Calculated properties

| crystal | symmetry | system | theory | remark | EA [eV] | experimental value |
|---|---|---|---|---|---|---|
| NaInSe2 | R-3m | (11-20) surface, 7.9 Å film | HSE06@PBE | - | 3.38 | - |
| diamond cubic Si | Fd-3m | (111) surface, 18.9 Å film, hydrogen-capped | PBEsol | - | 3.94 | - |
| SeTe5W3 | - | 2D sheet | HSE06+D3(BJ)-ATM | doubtful | 3.19 | - |
| HfSiC2 | R3m | (11-20) surface, 6.6 Å film | PBE | - | 2.94 | - |
| (110) ZB AsGa surface | - | slab thickness = 10.2 Å | PBE | - | 4.08 | electron affinity 4.07 eV (single crystal, (110) face, photoelectric threshold minus gap) |
| MgCdZn2O4 | Cm | (010) surface, 6.7 Å film | HSE06@PBE | - | 4.12 | - |
| (100) HfO4Si surface | P-421m | slab thickness = 4.5 Å | WC | - | 3.02 | - |
| CdH2O2 | P-3m1 | 2D sheet, 3-layer | LDA | - | 2.47 | - |
| (0001) GaInO3 surface | R-3 | slab thickness = 18.8 Å | PBE | - | 4.56 | - |
| (11-20) AlB2Ga2P5 surface | R3m | slab thickness = 3.6 Å | PBE+D3(BJ) | - | 3.97 | - |
| BiSbSe2Te | R3m | 2D sheet, 2-layer | PBEsol+D3(BJ) | - | 4.86 | - |
| galena (PbS) | Fm-3m | (001) surface, 11.8 Å film | vdW-DF-C09 | - | 3.16 | PbS (Fm-3m): electron affinity 4.6 eV (300 K) |
| gamma-GaSe | R3m | 2D sheet, 3-layer | LDA | doubtful | 4.16 | GaSe (phase not stated): electron affinity 3.35 eV |
| (11-20) BeCdSe3Zn surface | P3m1 | slab thickness = 4.0 Å | HSE06@PBE | - | 3.21 | - |
| (100) GeHfO4 surface | Cmmm | slab thickness = 9.7 Å | HSE06@PBE | - | 6.48 | - |
| (110) B1 MgS surface | - | slab thickness = 9.2 Å | HSE06@PBE | - | 3.16 | - |
| InGaSb2 | Pmn21 | (100) surface, 8.8 Å film | r2SCAN | - | 3.76 | - |
| (11-20) ordered Cd0.5Zn0.5S surface | R3m | slab thickness = 11.8 Å | PBE | - | 4.12 | - |
| ordered GeAs0.5P0.5 | - | 2D sheet | PBE | doubtful | 3.85 | - |
| WS2 | P63/mmc | sheet, 3 layers | RPBE | - | 3.72 | WS2 (R3m): electron affinity 3.62 eV (film, 1 layer, inverse photoemission with UPS) |
| (110) zincblende Sn0.5Ge0.5 surface | - | H-passivated thin film, t = 11.0 Å | PBE | - | 4.16 | - |
| ordered GaSe0.5S0.5 | P3m1 | 2D sheet, 3-layer | optB88-vdW | doubtful | 4.16 | - |
| (110) chalcopyrite As2SnZn surface | I-42d | slab thickness = 6.2 Å | PBE | - | 4.83 | - |
| (001) pyrite-type OsSe2 surface | - | slab thickness = 11.9 Å | r2SCAN | - | 4.69 | - |
| (010) alpha-PbO2-type GeO2 surface | - | slab thickness = 8.1 Å | WC | - | 6.50 | - |
| (100) CdO3Zn2 surface | Cmc21 | slab thickness = 10.2 Å | BLYP+D3(BJ) | - | 4.79 | - |
| (0001) beta-N4Si3 surface | - | slab thickness = 4.4 Å | optB88-vdW | - | 4.83 | N4Si3 (amorphous): electron affinity 2 eV |
| CuTe2Cl | P21/c | sheet, 2 layers | PBE+D4 | - | 4.42 | - |
| chalcopyrite AgGaS2 | I-42d | (110) surface, 4.0 Å film | PBE | - | 3.68 | - |
| (010) monoclinic Ga2Se3 surface | - | slab thickness = 17.5 Å | PBEsol | - | 4.11 | - |
| Ga2AlNP2 | - | (010) film, about 7 Å thick (on the ordered crystal's own axes), with As for the outermost P | PBE | - | 3.69 | - |
| PbTe | - | (010) thin film, thickness of about 8 Å, with substitution of the outermost Te by S | HSEsol | - | 4.20 | - |